Computed values

Mn3V3Si2 in #224 by r²SCAN-L (remark: doubtful) -> DOS near EF (about ±0.4 eV) 0.999 states/eV per atom, spin polarization ratio near the Fermi energy 4.19 %, largest on-site spin moment 2.247 Bohr magnetons
Si5C in #36 by GGA-PBEsol -> DOS near EF (about ±0.4 eV) 0.105 states/eV per atom
Zr4NiGe in #97, neutral Ge monovacancy (V_{Ge}), 24-atom cell by LDA -> DOS near EF (about ±0.4 eV) 1.215 states/eV per atom
ordered Sr4As0.5P2.5 in #82, substitutional Ca on the Sr site (Ca_{Sr}) (site 1 of 2), 12.5% Ca by r²SCAN+rVV10 -> DOS near EF (about ±0.4 eV) 0.826 states/eV per atom
Pd5SnSe in P4/mmm by rev-vdW-DF2 -> DOS near EF (about ±0.4 eV) 0.584 states/eV per atom
Cu6InSi in #25 by r²SCAN -> DOS near EF (about ±0.4 eV) 0.277 states/eV per atom
strontium mononitride in #12 by BEEF-vdW -> DOS near EF (about ±0.4 eV) 0.483 states/eV per atom
Ba3NbFe2O9 in #164, substitutional La on the Ba site (La_{Ba}) (site 2 of 2), 16.7% La by r²SCAN -> DOS near EF (about ±0.4 eV) 0.127 states/eV per atom, spin polarization ratio near the Fermi energy 69.96 %, total spin magnetic moment of the cell 19 Bohr magnetons, largest on-site spin moment 3.956 Bohr magnetons
LaCu10In in #47 by optPBE-vdW -> DOS near EF (about ±0.4 eV) 0.411 states/eV per atom
Ta10Ge5Si in I422, Ga substituting for Ge (9-fold site), 20% Ga by r²SCAN -> DOS near EF (about ±0.4 eV) 0.284 states/eV per atom
rock-salt TiC in Fm-3m, Nb substituting for Ti, 1 in 27 by r²SCAN+SOC -> DOS near EF (about ±0.4 eV) 0.146 states/eV per atom
Ir3Sn7 in #229, substitutional Fe on the Ir site (Fe_{Ir}), 1 in 12 by r²SCAN -> DOS near EF (about ±0.4 eV) 0.230 states/eV per atom
Ta4CuGa in #97, neutral Cu monovacancy (V_{Cu}), 24-atom cell by HSE -> DOS near EF (about ±0.4 eV) 0.568 states/eV per atom
La7Ir3 in P63mc, neutral Ir interstitial, 40-atom cell by HISS -> DOS near EF (about ±0.4 eV) 0.816 states/eV per atom
HfMoSb in #139, neutral Mo on the Sb site (Mo_{Sb}), 30-atom cell by r²SCAN-L -> DOS near EF (about ±0.4 eV) 0.438 states/eV per atom
SrY2Ag2Al7 in #12, neutral native Sr interstitial (Sr_{i}), 36-atom cell by r²SCAN -> DOS near EF (about ±0.4 eV) 0.327 states/eV per atom
PtSTe in Cm by r²SCAN+SOC -> DOS near EF (about ±0.4 eV) 0.252 states/eV per atom
SrMg6Zn4 in #187, neutral Mg monovacancy (V_{Mg}) (11-fold site), 33-atom cell by HSE -> DOS near EF (about ±0.4 eV) 0.351 states/eV per atom
V6RhPt in Pm-3 by LDA -> DOS near EF (about ±0.4 eV) 1.155 states/eV per atom
YNiIn2 in #63, substitutional Zn on the Ni site (Zn_{Ni}), 1 in 8 by LDA -> DOS near EF (about ±0.4 eV) 0.444 states/eV per atom
Sb3Te2Se2 in C2/m by LDA -> DOS near EF (about ±0.4 eV) 0.382 states/eV per atom, shear modulus (VRH average) 14.22 GPa, E_Hill 37.91 GPa, VRH Poisson's ratio 0.333
Ta2CrFe3 in R-3m, neutral Ta-on-Cr antisite, 24-atom cell by rMS-RPBEl (remark: doubtful) -> DOS near EF (about ±0.4 eV) 1.047 states/eV per atom, spin polarization ratio near the Fermi energy -12.80 %, total spin magnetic moment of the cell 13.42 Bohr magnetons, largest on-site spin moment 1.609 Bohr magnetons
NiCu8 in #139, substitutional Mn on the Cu site (Mn_{Cu}) (next to 10 Cu and 2 Ni), 1 in 24 by GGA-PBEsol -> DOS near EF (about ±0.4 eV) 0.379 states/eV per atom, spin polarization ratio near the Fermi energy -3.48 %, total spin magnetic moment of the cell 3.919 Bohr magnetons, largest on-site spin moment 3.405 Bohr magnetons
ZrTiPdIn in P4mm by r²SCAN+D3(BJ) -> DOS near EF (about ±0.4 eV) 0.959 states/eV per atom
Rh2CuSi in #123, neutral Rh on the Cu site (Rh_{Cu}), 32-atom cell by r²SCAN -> DOS near EF (about ±0.4 eV) 0.572 states/eV per atom
niobium gallium carbide MAX phase, substitutional Pb on the Ga site (Pb_{Ga}), 1 in 8 by r²SCAN -> DOS near EF (about ±0.4 eV) 0.407 states/eV per atom
Si3CGe2 in #44 by GFN1-xTB (tight binding) -> DOS near EF (about ±0.4 eV) 0.077 states/eV per atom
Hf4PtPd in #123, substitutional Zn on the Pt site (Zn_{Pt}), 1 in 4 by r²SCAN+SOC -> DOS near EF (about ±0.4 eV) 0.607 states/eV per atom
RuRhPt2Al4 in #99 by SCAN -> DOS near EF (about ±0.4 eV) 0.258 states/eV per atom
Mn5Si3 in P63/mcm, Sn substituting for Si, 1 in 12 by HSE -> DOS near EF (about ±0.4 eV) 0.316 states/eV per atom, spin polarization ratio near the Fermi energy -28.90 %, total spin magnetic moment of the cell 63.01 Bohr magnetons, largest on-site spin moment 3.752 Bohr magnetons
Ba2PdCuAl6 in R-3m by HSE -> DOS near EF (about ±0.4 eV) 0.236 states/eV per atom
cubic CuRh2O4 by GGA-PBEsol -> DOS near EF (about ±0.4 eV) 0.891 states/eV per atom, spin polarization ratio near the Fermi energy -17.12 %, largest on-site spin moment 0.216 Bohr magnetons; vs expt.: CuRh2O4 (I41/amd): ordered moment = 0.56 μB (for Cu, reduced by quantum fluctuations, at 4 K, by neutron diffraction, on a powder)